NaLi3ZrSe2S2 [Cmm2]; PBEsol; theoretical direct band gap 3.113 eV
C2H9N4O4Bi [Cc]; MVS; theoretical direct band gap 4.250 eV
Na3VTe4 [P-43m], on the lattice of Ag3VTe4; B1WC; theoretical direct band gap 1.916 eV
cubic perovskite LaAlO3; HSE06; theoretical direct band gap 5.052 eV [expt.: LaAlO3 (R-3c): band gap = 5.6 eV (single crystal, optical measurement)]
C3H6N10O3 [P1], at 6 GPa; DD-r2SCANH; theoretical direct band gap 3.367 eV
Cu2In2S3Te [C2], at 1 GPa; LDA; theoretical direct band gap 0.183 eV
C2H6Hg [P21/c]; HSE06+D3; theoretical direct band gap 5.322 eV
Bi8SeS5Te6 [Pm]; LDA; theoretical direct band gap 0.293 eV
GeC2O4 [C2/c]; mBJ; theoretical direct band gap 3.802 eV
ZnSnSeTe [P3m1], on the lattice of CdSnSeTe; SCAN (remark: doubtful: the gap is so narrow that the bands may be crossed or inverted); theoretical direct band gap 0.376 eV
CdSn2ZnO4 [Imm2]; r2SCANh; theoretical direct band gap 1.608 eV
MgAsP [Pna21]; DD-RSH-CAM; theoretical direct band gap 2.395 eV